formula	space group	case	functional	remark	result	measured
MgZnSi2As4	I-4	-	r²SCAN	-	lattice constant a 5.742 Å; c 10.89 Å; D_calc 4.119 g/cm³; mean NN distance 2.403 Å	-
antiperovskite Cr3PtN	-	-	BEEF-vdW	-	average volume per atom 11 Å^3/atom	-
AlGa3Sb2Bi2	Fmm2	-	MACE-MPA-0 (machine-learned potential)	-	average volume per atom 31 Å^3/atom	-
V4In3	P6/mmm, No. 191	-	HSE03	not the ground state; doubtful	lowest zone-center optical phonon frequency (negative if imaginary) -120.2 1/cm	-
In2Al3N5	R3m	at 10 GPa	r²SCAN	-	lattice constant a 3.196 Å; c 39.93 Å; D_calc 5.368 g/cm³; mean NN distance 1.899 Å; d_min(Al–first shell) 1.825 Å; longest Al bond length in the first coordination shell 1.935 Å	-
Hg3SSeTe	Cm, No. 8	-	PBEsol	-	Voigt–Reuss–Hill shear modulus 14.36 GPa; polycrystalline Young's modulus (Hill) 39.33 GPa; ν_VRH 0.369; longitudinal wave velocity of the polycrystalline aggregate 2.957 km/s; polycrystalline shear wave velocity 1.346 km/s; Debye temperature from elastic wave velocities 146.5 K	-
Ca3CuAg2	P4/mmm, No. 123	-	PET-MAD-S 1.6 (machine-learned potential)	-	lowest zone-center optical phonon frequency (negative if imaginary) 61.25 1/cm	-
CdSiN2	I-42d	-1.2% biaxial strain in the (001) plane	PET-MAD-S 1.6+D3(BJ) (machine-learned potential)	without LO-TO splitting	highest phonon wavenumber at q = 0 (without LO–TO splitting) 933 1/cm	-
Sr4CuAu	P4/mmm	-	PBEsol	-	elastic stiffness coefficient c33 51.83 GPa; elastic stiffness coefficient c44 0.63 GPa; Drude plasma energy ħω_p averaged over directions 3.236 eV; ω_p (basal plane) 3.147 eV; intraband plasma frequency ω_p (E ∥ c) 3.409 eV; orientation-averaged ρλ product 18.79 10⁻¹⁶ Ω m²	-
YRh3Sn2	P6mm, No. 183	-	r²SCAN	-	average volume per atom 20 Å^3/atom	-
BiRhI6	C2, No. 5	-0.75% uniaxial strain along [100]	HSE06+D3(BJ)	-	calculated band gap 1.8 eV	-
Ru3Zn	I4/mmm, No. 139	-	PBEsol	without LO-TO splitting	highest phonon wavenumber at q = 0 (without LO–TO splitting) 238 1/cm	-
Ga2Al2B2Sb5P	C2, No. 5	-	r²SCAN	-	maximum zone-centre vibrational frequency of the computational cell 541.0 1/cm; alloy formation enthalpy from the Imm2 parent compounds GaAlBP3 and GaAlBSb3 57.98 meV/atom	-
TiAg2Au	Fmmm, No. 69	-	r²SCAN	doubtful: the cell and its end members may not have kept one structure	alloy formation enthalpy from the I4/mmm parent compounds TiAu3 and TiAg3 -34.38 meV/atom	-
YAuZnAl2	I4mm, No. 107	-	r²SCAN	-	bulk resistivity at room temperature 13 uOhm cm	-
TaZr3C4	Pm-3m, No. 221	-	PBEsol	-	ΔE_f -0.9 eV/atom	-
WVSiN	Pmm2, No. 25	-	r²SCAN	doubtful	bulk resistivity at room temperature 58 uOhm cm	-
Zr4V2C3	P31m, No. 157	on the lattice of Nb4V2C3	r²SCAN	-	ab-plane electron-phonon resistivity at 300 K 80.26 uOhm cm; c-axis resistivity due to electron-phonon scattering at 300 K 73.14 uOhm cm; dimensionless electron–phonon coupling λ_el-ph 0.552; mean free path of electrons at 300 K 2.503 nm	-
SrZrN2	R-3m, No. 166	+3.6% biaxial strain in the (0001) plane	WC	-	calculated band gap 0.4 eV	-
PdF4	Fdd2	-	r²SCAN	-	average volume per atom 13 Å^3/atom	volume = 12.57 Å³/atom (diffraction)
PtAgCu	P3m1, No. 156	-	EAM (force field)	-	elastic stiffness coefficient c44 40.29 GPa; ν_VRH 0.346; longitudinal wave velocity of the polycrystalline aggregate 3.901 km/s; polycrystalline shear wave velocity 1.894 km/s; Debye temperature from elastic wave velocities 260.6 K	-
ordered Mo0.75W0.25O3	Cm, No. 8	-1.2% biaxial strain in the (001) plane	r2SCAN+SOC	-	calculated band gap 1.2 eV	-
V2PtSi2	Immm, No. 71	-	r²SCAN	without LO-TO splitting	highest phonon wavenumber at q = 0 (without LO–TO splitting) 540 1/cm	-
NaSr2LaS4	P2/m, No. 10	-	MS0	-	harmonic mean of the directional hole effective masses 0.968 m_0	-